Computed values

## hexagonal Ba2LiAuAs2 (space group P-6m2)
SevenNet-0 (machine-learned potential) results
c44: 17.65 GPa
Hill-averaged Poisson ratio: 0.302
polycrystalline longitudinal sound velocity: 3.291 km/s
speed of sound (shear waves, polycrystal): 1.753 km/s
Debye temperature derived from elastic moduli: 192.2 K

## monoclinic Mo2SeTe3 (space group Pm)
HSE06+D3(BJ) results
density of states within about 0.2 eV of the Fermi energy: 0.174 states/eV per atom
arithmetic mean of the Voigt and Reuss shear moduli: 33.19 GPa
Hill-averaged Young's modulus: 82.96 GPa
Hill-averaged Poisson ratio: 0.250

## lime (CaO), at a pressure of 12 GPa
LDA results
cell volume per atom: 12.1 Å^3/atom
observed: CaO (Fm-3m) at ambient pressure: volume 13.97 Å³/atom (293 K, diffraction)

## cubic BAs, +2% axial strain in the [001] direction
GW (G0W0@PBEsol) results
computed band-gap energy: 1.64 eV
observed: unstrained BAs (cubic (zinc blende), F-43m): band gap 1.82 eV (single crystal, 300 K, UV-visible absorption)

## tetragonal Ti4HfC4 (space group I4/m)
GFN1-xTB (tight binding) results
bulk modulus B: 197 GPa

## rhombohedral BaMg2Bi2O8 (space group R-3)
PBEsol results
electron band mass: 0.28 m₀

## In6P5As (space group Pmm2)
LDA results
cell volume per atom: 25.2 Å^3/atom

## tetragonal Ta2MoZn (space group P4/mmm)
HSE06 results
computed band-gap energy: 0.00 eV